DFT results

- Pb2Zn2STe2Se (space group Pm): PET-OMAD-S (machine-learned potential) lowest optical phonon at the zone centre (negative if imaginary) 25.59 cm⁻¹
- monoclinic Rh₂As₂SeS (space group P2₁): DFT (LDA) (remark: doubtful: it includes the strain energy of another functional's geometry) formation energy -0.7 eV per atom
- rhombohedral ordered Sn₀.₂₅Ge₀.₇₅ (space group R3̄m): r2SCAN+rVV10 density of states within about 0.2 eV of the Fermi level 0.030 states/eV per atom
- monoclinic Bi₂STeSe (space group P2/m): DFT (LDA) shear modulus (Hill average) 24.80 GPa, Young's modulus (Hill average) 61.97 GPa, Poisson's ratio (Hill average) 0.250
- monoclinic V₅Ni (space group P2/m), ε_biax = +1.5% in the (001) plane: DFT-HSE06 volume 13 Å³ per atom
- tetragonal NaBeSb (space group P4/nmm): DFT-r2SCAN volume 21 Å³ per atom; vs measured: NaBeSb (P63/mmc): volume 23.10 Å³/atom (diffraction)
- rhombohedral Sr₂RhZn (space group R3m): DFT-r2SCAN volume 32 Å³ per atom
- trigonal SrPtTeO₆ (space group P312): DFT-r2SCAN lattice constant a 5.231 Å, lattice constant c 5.404 Å, density 6.564 g/cm³, mean distance to the nearest neighbour 2.017 Å, shortest distance from O to its first shell of neighbours 1.946 Å, longest distance from O to its first shell of neighbours 2.015 Å
- tetragonal LuScZnIn (space group I4/mmm), ε_biax = +1.5% in the (110) plane: DFT-r2SCAN strain normal to the (110) plane -1.753 %
- orthorhombic strontium dioxide (space group Cmcm), -1% [100] uniaxial strain: DFT-PBEsol lowest optical phonon at the zone centre (negative if imaginary) 99.38 cm⁻¹, mean electronic relative permittivity 2.868, long-wavelength refractive index (mean over directions) 1.693
- orthorhombic potassium calcium bromide (space group Cmcm), ε_biax = -2.25% in the (001) plane: WC calculated smallest direct gap 4.514 eV
- PtIn2 (space group Fm-3m): r2SCAN-L volume 22 Å³ per atom; vs measured: volume 21.48 Å³/atom (diffraction)
- rhombohedral BaCu₂Sn (space group R3̄m): r2SCAN+SOC volume 25 Å³ per atom
- VCuAl2 (space group P4/mmm), on the lattice of VPtAl2: WC calculated band gap 0.0 eV
- tetragonal MgLaPtGe₂ (space group I4̄m2): DFT-HSE06 density of states within about 0.2 eV of the Fermi level 0.194 states/eV per atom
- orthorhombic sulfur(IV) oxide (space group Pmc2₁): HSE06+D3 calculated band gap 6.2 eV
- tetragonal MgLaSn₂ (space group P4/mmm): rev-vdW-DF2 density of states within about 0.2 eV of the Fermi level 0.575 states/eV per atom
- trigonal AlPGeS (space group P3m1): r2SCAN+rVV10 calculated band gap 1.1 eV
- monoclinic KNaLi₂Be₄Sb₂P₂ (space group Cm): mBEEF (remark: doubtful: it includes the strain energy of another functional's geometry) energy of mixing from KNaLi2Be4P4 and KNaLi2Be4Sb4 in the C2/m structure 27.90 meV/atom
- tetragonal BaMg₂AgAl (space group I4mm): r2SCAN+SOC formation energy -0.2 eV per atom
- monoclinic NaLi₃Sr₂S₄ (space group Cm), lattice fixed to that of NaLi₃Sr₂Se₄: DFT-r2SCAN (remark: without LO-TO splitting) highest zone-center phonon 337 cm⁻¹
- KNaZn2Sb2 (space group P-3m1): DFT-PBEsol electron effective mass 0.07 electron masses
- beta-hafnium molybdate (space group C2/c), +1.5% [100] uniaxial strain: DFT-HSE06 longest distance from Mo to its first shell of neighbours 2.037 Å, mean transverse strain -0.716 %
- tetragonal Pd₂Cu (space group I4/mmm): DFT-PBEsol (remark: without LO-TO splitting) highest zone-center phonon 229 cm⁻¹
- SrScF5 (space group P-1), on the lattice of SrAuF5: evGW0@PBEsol calculated band gap 9.2 eV
- tetragonal Sr₂Ca₂Bi₂S (space group I4/mmm): DFT-r2SCAN volume 34 Å³ per atom
- tetragonal LaCo₂B₂ (space group I4/mmm), ε_biax = -1% in the (001) plane: MACE-MPA-0 (machine-learned potential) energy relative to the unstrained cell 2.202 meV/atom, mean in-plane stress, positive in tension -2.712 GPa
- cubic potassium hexafluorotitanate(IV) (space group Fm3̄m): B3PW91 onset of strong absorption (10 per μm) 7.678 eV, reflectance at 589 nm 3.687 %, refractive index at 589 nm 1.475, extinction coefficient at 589 nm 0.000, refractive index at 193 nm 1.656, extinction coefficient at 193 nm 0.000; vs measured: K2TiF6 (P-3m1): refractive index 1.475 (at 589 nm)
- tetragonal Li₄BaN₂ (space group I4₁/amd): DFT-HSE06 calculated band gap 1.6 eV
- orthorhombic Mg₂GaSi (space group Amm2), -0.75% [100] uniaxial strain: DFT (LDA) density of states within about 0.2 eV of the Fermi level 0.222 states/eV per atom, mean Fermi velocity 8.341 10⁵ m/s, energy relative to the unstrained cell 0.417 meV/atom, uniaxial stress, positive in tension -0.937 GPa
- SnBi2Se2Te2 (space group R3m), +0.8% biaxial strain in the (0001) plane: DFT-HSE06 (remark: doubtful: the k-points may have missed a band edge, or a crossing of bands) calculated band gap 0.2 eV
- Mg3BeSe4 (space group P-43m): DFT (LDA) birefringence (extraordinary less ordinary index) 0.000